{"compound": "cubic SrTiO3", "expt.": "volume = 11.85 Å³/atom (diffraction)", "method": "PBE", "volume [Å³ per atom]": 12.2}
{"compound": "ordered Ga0.75Al0.25As", "space_group": "Amm2, no. 38", "system": "-3% uniaxial strain along [001]", "method": "PET-OMat-S+D3(BJ) (machine-learned potential)", "volume [Å³ per atom]": 22.7}
{"compound": "Na12In2CuAgO8", "space_group": "Amm2", "method": "MACE-MPA-0 (machine-learned potential)", "GH [GPa]": 14.03, "Hill-averaged Young's modulus [GPa]": 37.15}
{"compound": "NiAl", "space_group": "P4/mmm, no. 123", "system": "on the lattice of TiAl", "method": "PBEsol", "bulk resistivity × MFP, directional mean [10⁻¹⁶ Ω m²]": 9.470, "product of resistivity and electron mean free path in the ab plane [10⁻¹⁶ Ω m²]": 11.33, "(ρλ)_c [10⁻¹⁶ Ω m²]": 7.125}
{"compound": "HfWO4", "space_group": "P4/mmm, no. 123", "method": "r2SCAN", "density of electronic states g(E) within roughly 0.2 eV on either side of the Fermi level [states/eV per atom]": 0.634}
{"compound": "cubic SrHfO3", "method": "PET-MAD-S 1.6 (machine-learned potential)", "lowest optical-branch frequency at the BZ center (negative for an imaginary mode) [cm-1]": -25.56}
{"compound": "Ga2AsCl", "space_group": "Pmn21, no. 31", "system": "+2.25% shear strain between [001] and [010]", "method": "rev-vdW-DF2", "density of electronic states g(E) within roughly 0.2 eV on either side of the Fermi level [states/eV per atom]": 0.055}
{"compound": "Ti2SiGe", "space_group": "Pmmm", "method": "PBE", "volume [Å³ per atom]": 15.5}
{"compound": "W4S5Se3", "space_group": "P3m1", "system": "-3% biaxial strain in the (0001) plane", "method": "PBE", "direction-averaged hole mass mh (harmonic mean) [m_e]": 1.382}
{"compound": "3R-MoSSe", "system": "+1% uniaxial strain along [11-20]", "method": "GFN1-xTB (tight binding)", "lowest optical-branch frequency at the BZ center (negative for an imaginary mode) [cm-1]": 166.0}
{"compound": "Pb2BiNbO6", "space_group": "P4/mmm", "method": "revTPSS", "density of electronic states g(E) within roughly 0.2 eV on either side of the Fermi level [states/eV per atom]": 0.201}
{"compound": "cubic ZrOS", "system": "+1.5% uniaxial strain along [111], other dimensions held", "method": "LDA", "calculated min. direct gap [eV]": 2.932}
{"compound": "NbWC", "space_group": "P4/nmm", "method": "MACE-MPA-0 (machine-learned potential)", "ΔHf [eV per atom]": -0.32}
{"compound": "Y3Sc2InN6", "space_group": "P3m1, no. 156", "system": "-1% biaxial strain in the (0001) plane", "method": "PBE", "perpendicular strain ε⊥ along the (0001) normal [%]": 0.496}
{"compound": "MnSiS3", "system": "isolated sheet, on the lattice of ZnSiS3", "method": "LDA", "net magnetization [Bohr magnetons per atom]": 0.54}
{"compound": "Ge2ZrNbO6", "space_group": "Pmm2, no. 25", "system": "at 3 GPa", "method": "rSCAN", "density of electronic states g(E) within roughly 0.2 eV on either side of the Fermi level [states/eV per atom]": 0.220}
{"compound": "TaNb4C5", "space_group": "R-3m", "system": "+4.5% biaxial strain in the (0001) plane", "method": "LDA (VWN)", "remark": "doubtful: the k-mesh, or the interpolation on it, may be too coarse", "density of electronic states g(E) within roughly 0.2 eV on either side of the Fermi level [states/eV per atom]": 0.416}
{"compound": "ordered Mg0.5Zn0.5O", "space_group": "P-4m2, no. 115", "method": "PBEsol", "ΔHf [eV per atom]": -2.05}
{"compound": "MnCo7", "space_group": "P4/mmm, no. 123", "system": "+2% biaxial strain in the (110) plane", "method": "PBE", "calculated band-gap energy [eV]": 0.00}
{"compound": "WMoO6", "system": "sheet", "method": "PBE", "remark": "doubtful", "distance from O to its farthest first-shell neighbor [angstrom]": 2.072}
{"compound": "In3PAsSb", "space_group": "Cm, no. 8", "method": "PET-OMat-S (machine-learned potential)", "ΔHf [eV per atom]": -0.17}
{"compound": "Sc2Ge2Te5", "space_group": "P-3m1, no. 164", "method": "rVV10", "volume [Å³ per atom]": 29.8}
{"compound": "half-Heusler MnPtSn", "space_group": "F-43m, no. 216", "expt.": "volume = 20.47 Å³/atom (diffraction)", "method": "SevenNet-0 (machine-learned potential)", "volume [Å³ per atom]": 20.1}
{"compound": "tetragonal PbTiO3", "system": "-0.5% uniaxial strain along [001]", "expt.": "unstrained PbTiO3 (P4mm): density = 7.9 g/cm³ (single crystal); unstrained PbTiO3 (tetragonal perovskite, P4mm): a = 3.904, c = 4.152 Å (300 K)", "method": "PBEsol", "lattice parameter a [angstrom]": 3.880, "c lattice constant [angstrom]": 4.185, "D_calc [g/cm^3]": 7.990, "⟨dNN⟩ [angstrom]": 1.998, "distance from lead to the closest atom in its first coordination shell [angstrom]": 2.499, "distance from Pb to its farthest first-shell neighbor [angstrom]": 2.786}